Calculated properties

[PBE+D3(BJ)] Cd2AsCl (P3m1): elastic tensor component C44 = 5.12 GPa, Voigt-Reuss-Hill Poisson ratio ν_VRH = 0.402, polycrystalline P-wave velocity = 2.886 km s⁻¹, transverse sound velocity vt of the polycrystalline aggregate = 1.167 km s⁻¹, θD from the mean sound velocity = 127.4 K
[MACE-MPA-0 (machine-learned potential)] CaLu2ZrCu4 (R-3m): elastic tensor component C44 = 31.97 GPa
[PET-OMat-S (machine-learned potential)] HgZnSnS4 (I-4): elastic tensor component C44 = 24.32 GPa
[GFN1-xTB (tight binding)] CSi9 (I-4m2): elastic tensor component C44 = 64.57 GPa
[PW91] gallium nitride: elastic tensor component C44 = 85.81 GPa, Voigt-Reuss-Hill Poisson ratio ν_VRH = 0.272, hardness (Vickers, empirical estimate) = 15.03 GPa, polycrystalline P-wave velocity = 7.441 km s⁻¹, transverse sound velocity vt of the polycrystalline aggregate = 4.163 km s⁻¹, θD from the mean sound velocity = 600.8 K [experimental value: C44 = 105 GPa (wurtzite), Poisson's ratio = 0.23 (wurtzite), Vickers hardness = 15.1 GPa, longitudinal speed of sound = 7.799 km/s (single crystal, average of measured single-crystal elastic constants), transverse speed of sound = 4.44 km/s (from the single-crystal elastic constants), Debye temperature = 636 K (wurtzite, 0 K, from elastic constants, derived from measured elastic constants)]
[PET-MAD-S 1.6 (machine-learned potential)] Y2PCl3 (P4/mmm): elastic tensor component C44 = 13.20 GPa
[GFN1-xTB (tight binding)] hexagonal diamond Sn (P63/mmc): elastic tensor component C44 = 17.74 GPa
[MACE-MPA-0+D3(BJ) (machine-learned potential)] Sn4SiSe10 (P-3m1): elastic tensor component C44 = 7.77 GPa, Voigt-Reuss-Hill Poisson ratio ν_VRH = 0.261
[Stillinger-Weber (force field)] Cd5S2SeTe2 (R3m): elastic tensor component C44 = 26.12 GPa, Voigt-Reuss-Hill Poisson ratio ν_VRH = 0.270, polycrystalline P-wave velocity = 3.928 km s⁻¹, transverse sound velocity vt of the polycrystalline aggregate = 2.206 km s⁻¹, θD from the mean sound velocity = 238.4 K
[PET-MAD-S 1.6 (machine-learned potential)] Sn2Si3CGe4 (R3m): elastic tensor component C44 = 29.86 GPa, Voigt-Reuss-Hill Poisson ratio ν_VRH = 0.316, hardness (Vickers, empirical estimate) = 4.595 GPa, polycrystalline P-wave velocity = 4.875 km s⁻¹, transverse sound velocity vt of the polycrystalline aggregate = 2.531 km s⁻¹, θD from the mean sound velocity = 301.8 K
[SevenNet-0 (machine-learned potential)] Cs2LuTa2O8 (P4/mmm): elastic tensor component C44 = 4.34 GPa, Voigt-Reuss-Hill Poisson ratio ν_VRH = 0.332
[SevenNet-l3i5 (machine-learned potential)] MoReP2 (P-3m1): elastic tensor component C44 = 153.5 GPa
[PET-MAD-S 1.6 (machine-learned potential)] ordered PdAl0.75Ga0.25 (R3): elastic tensor component C44 = 63.09 GPa, Voigt-Reuss-Hill Poisson ratio ν_VRH = 0.305, polycrystalline P-wave velocity = 5.212 km s⁻¹, transverse sound velocity vt of the polycrystalline aggregate = 2.761 km s⁻¹, θD from the mean sound velocity = 376.8 K
[PET-MAD-S 1.6 (machine-learned potential)] In2GaN3 (P3m1): elastic tensor component C44 = 54.21 GPa
[SevenNet-0 (machine-learned potential)] HfTiSO (P3m1): elastic tensor component C44 = 30.72 GPa, Voigt-Reuss-Hill Poisson ratio ν_VRH = 0.296, polycrystalline P-wave velocity = 4.428 km s⁻¹, transverse sound velocity vt of the polycrystalline aggregate = 2.382 km s⁻¹, θD from the mean sound velocity = 330.5 K
[PET-OMat-S (machine-learned potential)] GaIn4N5 (R3m): elastic tensor component C44 = 51.53 GPa
[MACE-MPA-0 (machine-learned potential)] ordered Zr0.5Hf0.5N (P4/mmm): elastic tensor component C44 = 99.59 GPa, Voigt-Reuss-Hill Poisson ratio ν_VRH = 0.298, polycrystalline P-wave velocity = 6.463 km s⁻¹, transverse sound velocity vt of the polycrystalline aggregate = 3.466 km s⁻¹, θD from the mean sound velocity = 504.2 K
[PET-OMat-S+D3(BJ) (machine-learned potential)] SiSSe (P3m1): elastic tensor component C44 = 9.64 GPa, Voigt-Reuss-Hill Poisson ratio ν_VRH = 0.284
[PET-OMat-S (machine-learned potential)] Ga3PAs2 (I-4m2): elastic tensor component C44 = 50.99 GPa, Voigt-Reuss-Hill Poisson ratio ν_VRH = 0.238, hardness (Vickers, empirical estimate) = 6.113 GPa, polycrystalline P-wave velocity = 4.990 km s⁻¹, transverse sound velocity vt of the polycrystalline aggregate = 2.924 km s⁻¹, θD from the mean sound velocity = 340.4 K
[Stillinger-Weber (force field)] ordered ZnS0.2Te0.8 (R3m): elastic tensor component C44 = 23.16 GPa, Voigt-Reuss-Hill Poisson ratio ν_VRH = 0.329, polycrystalline P-wave velocity = 4.394 km s⁻¹, transverse sound velocity vt of the polycrystalline aggregate = 2.218 km s⁻¹, θD from the mean sound velocity = 248.3 K
[SevenNet-l3i5 (machine-learned potential)] Cs2LiGaCl6 (P4/mmm): elastic tensor component C44 = 10.58 GPa
[PET-OMAD-S (machine-learned potential)] Mg2GeZnS4 (P4mm): elastic tensor component C44 = 40.61 GPa, Voigt-Reuss-Hill Poisson ratio ν_VRH = 0.239, polycrystalline P-wave velocity = 6.045 km s⁻¹, transverse sound velocity vt of the polycrystalline aggregate = 3.540 km s⁻¹, θD from the mean sound velocity = 450.8 K
[MACE-MPA-0 (machine-learned potential)] La3FeAl2O9 (P4/mmm): elastic tensor component C44 = 119.0 GPa, Voigt-Reuss-Hill Poisson ratio ν_VRH = 0.252, polycrystalline P-wave velocity = 7.186 km s⁻¹, transverse sound velocity vt of the polycrystalline aggregate = 4.136 km s⁻¹, θD from the mean sound velocity = 606.4 K
[SevenNet-0 (machine-learned potential)] SbVO4 (I-4m2) (remark: not the ground state): elastic tensor component C44 = 33.33 GPa, Voigt-Reuss-Hill Poisson ratio ν_VRH = 0.345, polycrystalline P-wave velocity = 6.301 km s⁻¹, transverse sound velocity vt of the polycrystalline aggregate = 3.063 km s⁻¹, θD from the mean sound velocity = 435.9 K
[SevenNet-0 (machine-learned potential)] Cr2MnAs3 (P-3m1): elastic tensor component C44 = 50.47 GPa, Voigt-Reuss-Hill Poisson ratio ν_VRH = 0.287, polycrystalline P-wave velocity = 4.113 km s⁻¹, transverse sound velocity vt of the polycrystalline aggregate = 2.246 km s⁻¹, θD from the mean sound velocity = 295.4 K
[SevenNet-l3i5 (machine-learned potential)] PbSi5C5Sn (P3m1): elastic tensor component C44 = 27.26 GPa, Voigt-Reuss-Hill Poisson ratio ν_VRH = 0.306, polycrystalline P-wave velocity = 6.060 km s⁻¹, transverse sound velocity vt of the polycrystalline aggregate = 3.202 km s⁻¹, θD from the mean sound velocity = 444.9 K
[SevenNet-l3i5 (machine-learned potential)] Ga2Ir (P4/mmm): elastic tensor component C44 = 21.30 GPa, Voigt-Reuss-Hill Poisson ratio ν_VRH = 0.411, polycrystalline P-wave velocity = 4.101 km s⁻¹, transverse sound velocity vt of the polycrystalline aggregate = 1.597 km s⁻¹, θD from the mean sound velocity = 207.1 K
[PET-OMAD-S+D3(BJ) (machine-learned potential)] YScAl2N4 (R-3m): elastic tensor component C44 = 131.9 GPa, Voigt-Reuss-Hill Poisson ratio ν_VRH = 0.231, polycrystalline P-wave velocity = 9.054 km s⁻¹, transverse sound velocity vt of the polycrystalline aggregate = 5.355 km s⁻¹, θD from the mean sound velocity = 813.7 K
[PBEsol] rock-salt titanium carbide (Fm-3m): elastic tensor component C44 = 174.3 GPa, Voigt-Reuss-Hill Poisson ratio ν_VRH = 0.213, polycrystalline P-wave velocity = 10.25 km s⁻¹, transverse sound velocity vt of the polycrystalline aggregate = 6.188 km s⁻¹, θD from the mean sound velocity = 947.7 K [experimental value: C44 = 175 GPa (NaCl structure), Poisson's ratio = 0.199 (cubic, polycrystal, 293 K, isotropic average from single-crystal data), longitudinal speed of sound = 10.09 km/s (ceramic, 96% dense, pulse-echo ultrasonic), transverse speed of sound = 6.1 km/s (ceramic, 96% dense, pulse-echo ultrasonic), Debye temperature = 860 K (calorimetric)]
[MACE-MPA-0 (machine-learned potential)] ScInGa2O6 (R3): elastic tensor component C44 = 63.46 GPa, Voigt-Reuss-Hill Poisson ratio ν_VRH = 0.307, polycrystalline P-wave velocity = 6.577 km s⁻¹, transverse sound velocity vt of the polycrystalline aggregate = 3.467 km s⁻¹, θD from the mean sound velocity = 515.8 K
[PET-OMAD-S (machine-learned potential)] Ba2Ag2CS (P-6m2): elastic tensor component C44 = 22.56 GPa
[SevenNet-l3i5 (machine-learned potential)] Nb2S5 (I4/mmm): elastic tensor component C44 = 7.93 GPa, Voigt-Reuss-Hill Poisson ratio ν_VRH = 0.422